DFT results

formula & symmetry & system & measured & theory & remark & result \\
\hline
Ba$_2$MgZnAs$_4$ & No. 119 & - & - & PET-MAD-S 1.6 (machine-learned potential) & without LO-TO splitting & top zone-centre optical mode 314 cm-1 \\
Ga$_3$AlSe$_3$S & No. 156 & at a pressure of 1.5 GPa & - & r2SCAN+D3(BJ) & - & median energy of optical excitations 5.515 eV \\
FeCoSi & No. 194 & - & - & DFT-r2SCAN & doubtful & formation energy per atom -0.26 eV/atom \\
Hf$_2$TaNbS$_8$ & No. 156 & - & - & rVV10 & - & electronic density of states near the Fermi level (within about 0.4 eV) 0.369 states/eV per atom; polycrystalline shear modulus in the Voigt-Reuss-Hill approximation 27.69 GPa; VRH-averaged elastic modulus E 68.38 GPa; C$_{11}$ 141.1 GPa; C$_{12}$ 31.12 GPa; C$_{13}$ 12.26 GPa \\
BeCaO2 & I-42d & - & - & vdW-DF3-opt1 & - & cell volume per atom 10.0 A^3/atom \\
NiPt & Pmma & - & - & DFT-r2SCAN & - & first-shell Pt bond distance (max.) 2.767 Å \\
Sc$_2$FeRu$_3$C$_2$P$_2$ & No. 8 & biaxially strained by -1.6% in the (100) plane & - & DFT-r2SCAN & - & cell parameter a 11.16 Å; lattice parameter b 3.511 Å; cell length c 6.659 Å; crystal density 6.809 g/cm³; avg. NN distance r$_{NN}$ 2.030 Å; minimum first-shell coordination distance d$_{min}$ of Sc 2.419 Å \\
MnGaSn & I4/mmm & spins alternating (001) planes & - & optB86b-vdW & - & electronic density of states near the Fermi level (within about 0.4 eV) 0.753 states/eV per atom; largest on-site spin moment 1.802 Bohr magnetons \\
B20 RhSn & - & - & a = 5.134 Å (cubic chiral B20 (FeSi type)) & DFT-r2SCAN & - & cell parameter a 5.160 Å; crystal density 10.71 g/cm³; avg. NN distance r$_{NN}$ 2.699 Å; minimum first-shell coordination distance d$_{min}$ of Sn 2.699 Å; first-shell Sn bond distance (max.) 3.201 Å \\
Sr$_6$ZnGa & No. 65 & - & - & DFT-HSE06 & - & calculated E$_g$ 0.00 eV \\
double perovskite Ca$_2$LaNbO$_6$ & - & - & - & MACE-MPA-0 (machine-learned potential) & - & cell volume per atom 14.4 A^3/atom \\
bct indium & - & +1% strain applied along the [001] axis & - & TM & - & electronic density of states near the Fermi level (within about 0.2 eV) 0.406 states/eV per atom; ⟨v$_F$⟩ 16.26 10⁵ m/s \\
Nb$_7$C$_2$N$_5$ & No. 71 & Immm configuration, 48% heteroatomic pairs & - & MACE-MPA-0 (machine-learned potential) & - & formation energy per atom -0.83 eV/atom \\
SnPt$_2$S$_3$Se$_3$ & No. 156 & (0001) in-plane biaxial strain of -2.4%, no out-of-plane cell relaxation & - & rVV10 & - & elastic strain energy 16.28 meV per atom; mean in-plane stress σ$_∥$ (positive = tensile) -5.220 GPa \\
MoMn$_3$Te$_8$ & No. 166 & - & - & rev-vdW-DF2+SOC & - & calculated E$_g$ 0.00 eV \\
RhCuAl$_2$ & No. 123 & - & - & WC & - & bulk modulus B$_0$ 164 GPa \\
tricalcium silicate & No. 140 & - & - & MACE-MPA-0 (machine-learned potential) & without LO-TO splitting & top zone-centre optical mode 945 cm-1 \\
CSi$_5$ & No. 155 & biaxially strained by -1% in the (0001) plane & - & DFT-r2SCAN & - & elastic strain energy 3.294 meV per atom; mean in-plane stress σ$_∥$ (positive = tensile) -3.240 GPa \\
LaZn$_3$O$_4$ & No. 223 & - & - & MS1 & doubtful: it includes the strain energy of another functional's geometry & formation energy per atom -1.69 eV/atom \\
HoPo & I4/mmm & - & - & MS-PBEl & - & magnetization M 0.00 μB/atom \\
C$_{12}$H$_{14}$N$_4$O$_6$Cd & No. 2 & - & - & r2SCAN+D3(BJ) & doubtful & harmonic mean of the directional hole effective masses 2.833 m0 \\
CsLiTeBr$_4$Cl$_2$ & No. 5 & - & - & DFT-HSE06 & - & cell volume per atom 37.6 A^3/atom \\
CdH12TeO9 & R3 & on the lattice of MgH12TeO9 & - & MACE-MPA-0 (machine-learned potential) & - & bulk modulus B$_0$ 43 GPa \\
lanthanum oxyorthosilicate & No. 15 & biaxially strained by -3% in the (001) plane & - & DFT-PBEsol & - & total (electronic + ionic) dielectric constant 16.0 \\
Ni$_9$BiSb$_2$O$_3$ & No. 164 & strained +1.2% in shear between [0001] and [1$\bar{1}$00] & - & DFT-PBEsol & - & calculated E$_g$ 0.00 eV \\
CmS$_2$ & No. 11 & - & - & DFT-r2SCAN & - & formation energy per atom -1.89 eV/atom \\
Hf$_2$RuAl$_3$ & No. 194 & - & - & PET-OMat-S (machine-learned potential) & without LO-TO splitting & top zone-centre optical mode 481 cm-1 \\
Cu3Au-type Ni$_3$Sn & - & +1.2% strain applied along the [001] axis & unstrained Ni3Sn (Pm-3m): volume 13.03 Å³/atom (diffraction) & PET-OMat-S (machine-learned potential) & - & cell volume per atom 13.0 A^3/atom \\
PtCuNi & No. 156 & - & - & EAM (force field) & - & cell volume per atom 12.7 A^3/atom \\
C$_3$S$_8$ & No. 2 & at a pressure of 4.5 GPa & - & HSE06+D3(BJ) & - & calculated E$_g$ (direct) 2.245 eV \\
Ta$_2$InSe$_2$S$_2$ & No. 8 & - & - & DFT-PBEsol & - & cell volume per atom 22.4 A^3/atom \\
C7H3IN4 & P21 & at 3 GPa & - & DFT (LDA) & - & electron band mass 3.77 m0 \\